First-principles data

Task: estimate the TM result for AlSH (P-6m2).
Answer: theoretical band gap 0.00 eV

Task: estimate the PBEsol result for Ga2Al2N3Sb (Cm).
Answer: volume per atom 15.2 Å3/atom

Q: What does PET-OMAD-S (machine-learned potential) give for ZrPd2Cd (Fm-3m)?
A: The formation enthalpy is -0.63 eV/atom.

Task: estimate the r2SCAN result for MgLuZn (P-62m).
Answer: formation enthalpy -0.27 eV/atom

Q: What does HSE06 give for Nb2Co5Rh (I4/mmm)?
A: The N(E) within ~0.4 eV of EF is 0.415 states/eV per atom and the mixing enthalpy with respect to Pm-3m NbRh3 and Pm-3m NbCo3 is 29.95 meV atom⁻¹.

Q: What does HSE06 give for RuWP2 (P63/mmc)?
A: The incompressibility is 253 GPa.

Task: estimate the r2SCAN+D3(BJ) result for Sr2CdI6 (P-31m) (at 1.5 GPa).
Answer: volume per atom 39.3 Å3/atom

Q: What does SevenNet-l3i5 (machine-learned potential) give for CaMgGa2 (Fm-3m)?
A: The lowest q = 0 optical phonon frequency ν_opt (minus sign if imaginary) is 111.3 1/cm.

Task: estimate the WC result for Cd3ZnTe2S2 (Pmm2) (remark: doubtful: it includes the strain energy of another functional's geometry).
Answer: mixing enthalpy with respect to Pmm2 Cd3ZnS4 and Pmm2 Cd3ZnTe4 39.32 meV atom⁻¹

Q: What does PBEsol give for Zr6In2N (Fm-3m) (on the lattice of Ti6In2N) (remark: doubtful)?
A: The EPC constant λ is 1.502 and the electron mean free path λ (300 K) is 1.190 nm.

Task: estimate the PBEsol result for K2CaI2Br2 (Cm).
Answer: Hill-averaged shear modulus GH 7.80 GPa, Young's modulus E in the Hill approximation 19.80 GPa, max. Γ phonon freq. (computed cell) 195.3 1/cm, mixing enthalpy with respect to C2/m K2CaBr4 and C2/m K2CaI4 5.092 meV atom⁻¹, polycrystalline Poisson's ratio ν (Hill average) 0.270 and polycrystalline P-wave velocity 2.670 km s⁻¹

Task: estimate the PBEsol result for NbO (Pm-3m).
Answer: volume per atom 12.3 Å3/atom
In experiments on NbO (Pm-3m), the volume is 12.44 Å³/atom (diffraction).